Calculated properties

1. KMoO2 in No. 166: r2SCAN+U largest atomic magnetic moment 1.78 Bohr magnetons, Js 0.00 T, energy advantage of parallel spin alignment over the best alternative arrangement -61 meV per magnetic atom
2. Be3N9Ta2Ti5 in No. 160: r²SCAN density ρ 7.27 g/cc, E_coh 6.53 eV per atom, DOS(EF) 0.286 per eV per atom
3. Au3V in No. 221: r²SCAN density ρ 15.59 g/cc, decomposition energy (negative if stable) 127 meV per atom, E_coh 3.74 eV per atom, DOS(EF) 0.67 per eV per atom
4. AgCl2Cs in No. 152: r2SCAN+rVV10 V/N 35 Å³ per atom; vs expt.: AgCl2Cs (Cmcm): volume = 29.84 Å³/atom (diffraction)